Formula	Space group	Case	observed	Theory	Remark	Calculated smallest direct gap [eV]
Al2 Ga1 In1 N4	Cm, #8	uniaxial strain ∥ [001]: +1.5%	-	PBE+D4	-	1.597
HZO	P4/nbm, #125	in the HfTiO₄ lattice	-	DFT-PBE	-	3.803
Mo4 S5 Se3	Pm, #6	-	-	DFT (LDA)	-	1.260
YSc2AlN4	P2/m	-	-	DFT-PBE	-	0.300
Lu1 O7 Si2 Y1	C2/m, #12	biaxially strained by -0.5% in the (100) plane	-	DFT-PBEsol	-	4.746
Ag1 S3 Se1 Te1 Y3	P-6, #174	-	-	DFT-PBEsol	-	1.647
indium monosulfide	-	two-dimensional (2D) nanosheet, in-plane εxx = εyy = +6%	-	HSE06@PBE	-	1.755
silica	P6₂22, #180	biaxially strained by -1% in the (11-20) plane	unstrained SiO2 (P42/mnm): optical gap 8.75 eV (single crystal, 290 K, optical absorption threshold)	DFT-PBE	-	5.708
potassium chloride	-	biaxially strained by -1.2% in the (001) plane	unstrained KCl (rocksalt, Fm-3m): band gap 8.4 eV	DFT-PBE	-	5.106
Hf1 Mg2 O6 Sn1	I4/m, #87	-	-	HSE06@PBE	-	3.866
Cd1 O4 Sn3	C2/m, #12	in the Sn₃GeO₄ lattice	-	DFT (LDA)	-	0.648
B1 In1 N1 P1	P3m1, #156	pressurized to 5 GPa	-	SCAN	doubtful: the gap is so narrow that the bands may be crossed or inverted	0.104
Mo2 Se3 Te1	P3m1, #156	biaxially strained by -1.5% in the (0001) plane	Mo2 Se3 Te1 (alloy, P63/mmc): optical gap 1.42 eV (1 layer, photoluminescence peak)	LDA (VWN)	-	1.164
Cs1 H2 Li1 O2	Pm, #6	in the RbLiH₂O₂ lattice	-	DFT-PBE	-	3.362
rubidium auride	Pm-3m, #221	biaxially strained by +1.5% in the (001) plane	-	DFT-PBE	-	1.880
Ca1 K1 O6 Ta1 Zr1	F-43m, #216	pressurized to 4 GPa	-	DFT-PBE	-	2.803
Al2 Lu1 O6 Y1	P-3m1, #164	-	-	DFT-r2SCAN	-	4.601
Al2SnWO8	Cm	+3.38% shear strain between [100] and [010]	-	WC	-	2.056
calcite-type gallium borate	R-3c, #167	-	-	DFT-r2SCAN	-	4.992
F6 La1 Lu1	P2/m, #10	-	-	DFT-PBE	-	6.473
Ge1 N8 Si2 Sn3	C2, #5	uniaxial strain ∥ [010]: -0.8%	-	HSE06@PBE	-	2.267
Al3 As1 P2	P3m1, #156	uniaxial strain ∥ [1-100]: +1.5%	-	DFT-PBE	-	1.630
BaSrTi2O6	P4/mmm	-	BaSrTi2O6 (alloy, Pm-3m): smallest direct gap 3.96 eV (film, optical transmittance)	DFT-PBE	-	1.984
Ca2 O6 Ti1 Zr1	P4mm, #99	-	-	GW (G₀W₀@PBEsol)	-	5.076
Cl2 In1 N2 V1	Cm, #8	-3% biaxial strain parallel to (100), zero out-of-plane strain	-	PBE+rVV10L	-	1.388
Al3 In1 N4	Pm, #6	-	-	DFT-PBE	-	2.010
Al2 Ga1 P2 Sb1	Imm2, #44	-	-	GW (G₀W₀@PBE)	-	1.481
lanthanum oxytelluride	I4/mmm, #139	-	-	DFT-HSE06	-	3.073
C3 Ga1 In1 N6	R3c, #161	-	-	HSE06@PBE	-	3.177
Ba1 Hf2 O6 Sr1	P4/mmm, #123	-	-	revTPSS	-	3.956
Li2 S4 Sn1 Zn1	Pmn2₁, #31	-	Li2 S4 Sn1 Zn1 (Pc): band gap 2.87 eV (powder, diffuse reflectance)	HSE06@PBE	-	2.844
O6 Si2 Sn1	C2, #5	biaxially strained by +1.6% in the (001) plane	-	PBE0@PBE	-	6.191